We ran DFT-r2SCAN on MgZnAsCl (P3m1) (at 3 GPa) and found that its relative volume change is -14.22 %.

We ran RPBE+D3 on wurtzite AlN (P63mc) and found that its V/N is 10.5 A^3/atom. Experimentally, it has a volume of 10.43 Å³/atom (diffraction).

We ran DFT-PBE on SiGe (Cm, monoclinic) (at a pressure of 2 GPa) and found that its V/N is 22.4 A^3/atom.

We ran MACE-MPA-0 (machine-learned potential) on Fe2IrNi2 (R-3m, rhombohedral) (remark: not the ground state) and found that its K0 is 183 GPa.

We ran PBE+U on double perovskite FeMn2ReO6 and found that its E_f is -1.90 eV atom⁻¹.

When a sheet of GaTe (+6% uniaxial strain in its plane, at right angles to a shortest lattice vector, other dimensions held) is calculated with DFT-r2SCAN, the theoretical bandgap energy is 1.45 eV.

We ran PET-OMAD-S (machine-learned potential) on TiGeC2 (P63mc, hexagonal) (at a pressure of 6 GPa) and found that its V/N is 12.1 A^3/atom.

We ran DFT-PBE on HfSiSe (P4/nmm, tetragonal) (remark: doubtful: it includes the strain energy of another functional's geometry) and found that its E_f is -0.99 eV atom⁻¹.

We ran PET-OMat-S (machine-learned potential) on SnCSi2O8 (P3m1, trigonal) (at a pressure of 6 GPa) and found that its V/N is 17.0 A^3/atom.

We ran r2SCAN0 on MnPO3 (C2/m, monoclinic) and found that its theoretical bandgap energy is 5.69 eV.

We ran MACE-MPA-0 (machine-learned potential) on SrMnPb2 (I4/mmm, tetragonal) (remark: not the ground state) and found that its elastic tensor component C44 is 12.30 GPa, its Poisson's ratio (Voigt–Reuss–Hill average) is 0.290, its aggregate compressional wave velocity VP is 2.301 km s⁻¹, its vt (polycrystal) is 1.252 km s⁻¹ and its Debye temperature from elastic constants is 132.9 K.

When SnGe (P63mc, hexagonal) (at a pressure of 1.5 GPa) is calculated with DFT-r2SCAN, the V/N is 28.0 A^3/atom.

We ran DFT-PBEsol on TiV (Pmmn) (remark: without LO-TO splitting) and found that its highest Γ-point phonon frequency is 267 cm^-1.

When Ge5S4Se6 (P-3m1, trigonal) is calculated with rev-vdW-DF2, the D_calc is 4.933 g/cm^3, the average nearest-neighbor distance is 2.519 Å, the cell length a is 3.543 Å, the c is 29.89 Å and the average distance from the Ge site to its 6 nearest neighbors is 2.525 Å.

We ran DFT (LDA) on marcasite-type OsP2 (-1% [100] uniaxial strain) and found that its V/N is 14.5 A^3/atom. Experiment gives unstrained OsP2 (Pnnm) a volume of 14.64 Å³/atom (diffraction).

We ran GW (G0W0 from LDA) on Na2O (Fm-3m, cubic) and found that its theoretical bandgap energy is 3.86 eV.

When SrCa3Hg2Sn2 (P-4m2, tetragonal) (+1.5% [001] uniaxial strain) is calculated with DFT-PBE, the cell length a is 5.521 Å, the c is 7.849 Å, the D_calc is 5.876 g/cm^3, the average nearest-neighbor distance is 3.362 Å, the distance from tin to the closest atom in its first coordination shell is 3.343 Å and the longest Sn bond length in the first coordination shell is 4.089 Å.

We ran optB86b-vdW on Ti2CN (R-3m, rhombohedral) (at a pressure of 10 GPa) and found that its average DOS within approximately ±0.2 eV of the Fermi level is 0.315 states/eV per atom and its average Fermi velocity is 6.222 10⁵ m/s.

We ran DFT-PBE on InGa3Al2P6 (Cm, monoclinic) (+2.4% isotropic strain within the (100) plane) and found that its longest Al bond length in the first coordination shell is 2.451 Å and its strain along the (100) plane normal is -1.080 %.

When ReMnAl2Ge2 (P-4m2, tetragonal) is calculated with PET-OMat-S (machine-learned potential), the E_f is -0.12 eV atom⁻¹.

When LaNbO4 (P-4m2) is calculated with vdW-DF2 (remark: doubtful), the electron band mass is 0.68 m_e.

When monoclinic WO3 (P21/c) is calculated with DFT-PBE (remark: doubtful: it includes the strain energy of another functional's geometry), the E_f is -2.24 eV atom⁻¹. Measurements on it find a formation enthalpy of -842.9 kJ/mol.

We ran DFT-PBEsol on Mg4Ni3 (C2/m, monoclinic) and found that its cell length a is 9.852 Å, its lattice parameter b is 4.209 Å, its c is 5.884 Å, its D_calc is 4.091 g/cm^3, its average nearest-neighbor distance is 2.460 Å and its β (conventional cell) is 114.6 °.

When Ba2HfReO6 (P4/mmm) (+1.12% shear strain between [110] and [001]) is calculated with DFT-PBE, the average DOS within approximately ±0.2 eV of the Fermi level is 0.269 states/eV per atom, the strain energy per atom is 0.369 meV/atom and the τ is 0.902 GPa.